DFT results

Formula  Space group  System  Theory  Remark  Result  expt.
CuPt-ordered Ga₀.₅Al₀.₅As  -  neutral point defect Asᵢ, periodic cell with 28 atoms  DFT (PBEsol)  doubtful: the moment doesn't fit the electron count, so bands are partly filled on this k-mesh  total spin magnetic moment of the cell 0.853 μ_B; largest on-site spin moment 0.102 μ_B  -
hexagonal cesium magnesium trichloride  P6₃/mmc, hexagonal  -  DFT-LDA  -  calculated E_gap 5.4 eV  band gap = 8.5 eV
trigonal Cd₅HgS₃Te₃  P3m1, trigonal  point defect Sb_Te (site 2 of 3), sublattice concentration 1/9  DFT (PBEsol)  -  substitution energy 1.4 eV  -
monoclinic ordered W₀.₅Mo₀.₅Se₂  Cm, monoclinic  2D form, layer number N = 1  DFT-LDA  -  calculated E_gap 1.5 eV  W0.5Mo0.5Se2 (monolayer, P63/mmc): optical gap = 1.57 eV (monolayer, 300 K, photoluminescence)
tetragonal HfNi₄As₂  P4₂/mnm, tetragonal  -  DFT (PBEsol)  -  DOS within ~0.4 eV of E_F 0.693 states/eV per atom  -
BaSr2Cl6  P-6  -  DFT (PBEsol)  -  volume per atom 26 Å^3/atom  -
Ni2GeSi  P21/m  (010) surface, 6.8 Å film  DFT (PBE)  -  surface energy 1.6 J/m2  -
rhombohedral ordered PbS₀.₅Se₀.₅(112̄0)  R3̄m, rhombohedral  slab thickness = 8.6 Å  DFT-LDA  doubtful: it includes the strain energy of another functional's geometry  surface energy 0.4 J/m2  -
orthorhombic ordered Cd₀.₈Hg₀.₂Te  Imm2, orthorhombic  -  DFT (PBEsol)  -  volume per atom 34 Å^3/atom  -
tetragonal Na₂Mn₂CS  P4mm, tetragonal  neutral point defect Mnᵢ, periodic cell with 24 atoms  DFT (PBEsol)  doubtful  largest atomic shift in the host crystal 2.054 Å  -
orthorhombic TaNb₂C₃(010)  Immm, orthorhombic  slab thickness = 6.7 Å  DFT (PBE)  doubtful: the k-mesh, or the interpolation on it, may be too coarse  DOS within ~0.2 eV of E_F 0.409 states/eV per atom  -
Cd2AsP3  C2  Ga substituting for Cd, 1 in 8  PET-OMAD-S (machine-learned potential)  -  substitution energy 0.3 eV  -